Simulation summary

SnGeO4 (Pnc2), neutral Sn vacancy, 24-atom cell, from the pure elements / PBE / E_form: 10.44 eV
Sn2GeSTe2 (#156), (11-20) surface, 8.4 Å film / PBEsol / E_vac − E_CBM: 4.05 eV
Al4P3As (#8), (010) surface, 7.8 Å film / PBE0@PBE / calculated E_gap: 2.67 eV
Sn2Ni2ZrHf (#160), neutral Ni_Sn defect (site 1 of 2), 24-atom cell, from the pure elements / PBE (remark: doubtful: it includes the strain energy of another functional's geometry) / E_form: 2.60 eV
Ni2Pt4Si3 (#38) / AM05 / average volume per atom: 13.1 Å³ per atom
antifluorite Ir2P / PET-OMAD-S (machine-learned potential) / enthalpy of formation: -0.45 eV/atom
TiZrN2 (#166), neutral v_N defect, 28-atom cell / LDA / density of states N(E) averaged over approximately E_F ± 0.4 eV: 0.405 states/eV per atom
WPCl, neutral W_P defect in a sheet, 36-atom cell / PBEsol (remark: doubtful) / workfunction: 5.42 eV
LaKO2 (#166), Ba_La defect, 1 in 7 / PBEsol (remark: doubtful) / lattice constant c: 18.56 angstrom
rock-salt ScN (#225) / PBE / density of states N(E) averaged over approximately E_F ± 0.2 eV: 0.021 states/eV per atom
MgCd3Zn2O6 (P3m1), neutral O vacancy (site 3 of 6), 36-atom cell, from the pure elements / r2SCAN / E_form: 2.49 eV
SnGeSSe (Pm), neutral S vacancy (next to 1 Ge and 2 Sn), 32-atom cell, from the pure elements / vdW-DF2 (remark: doubtful: it includes the strain energy of another functional's geometry) / E_form: 1.78 eV
Mg5S4Se (#160), (11-20) surface, 8.1 Å film / PBEsol / E_vac − E_CBM: 3.28 eV
GaNi2As (#31), (100) surface, 6.9 Å film / PBEsol / surface energy: 1.53 J m-2
KInS2 (R-3m), (11-20) surface, 5.8 Å film / r2SCAN / surface energy: 0.44 J m-2
CaCdC2O6 (R-3) / PBEsol / ε_s: 9.4
NiPtCo (#44), (010) surface, 3.6 Å film / PBE / surface energy: 2.15 J m-2
MgLiN (#131), (101) surface, 8.6 Å film / PBEsol / calculated smallest direct gap: 1.162 eV; vs experimental value: bulk MgLiN (alloy, Fm-3m): band gap = 3.3 eV
Pd2Pt2Se4Te3S, ultrathin sheet / r2SCAN (remark: doubtful) / E_vac − E_CBM: 3.79 eV
PbF2 (#225), (111) surface, 3.5 Å film / LDA / E_vac − E_CBM: 3.71 eV
SnGa4O8 (#12), Pb_Ga defect (4-fold site), 1 in 8 / PBEsol / lattice parameter a: 12.29 angstrom / lattice parameter b: 3.157 angstrom / lattice constant c: 9.806 angstrom / average distance from the dopant site to its 4 nearest neighbors: 2.144 angstrom / ΔV/V (per-atom volumes): 4.180 %
Mo4S3Se5 (#156), Nb_Mo defect (site 1 of 4), 1 in 12 / LDA (remark: doubtful) / total magnetic moment per cell: 0.000 Bohr magnetons / largest atomic spin magnetic moment: 0.000 Bohr magnetons
rutile TiO2, (001) surface, 5.9 Å film / HSE06 / VBM depth below vacuum: 7.85 eV; vs experimental value: ionisation energy = 7.36 eV (single crystal, (001) face, photoelectron spectroscopy)
Co4Ir (#12), (100) surface, 3.6 Å film / SevenNet-l3i5 (machine-learned potential) / surface energy: 2.39 J m-2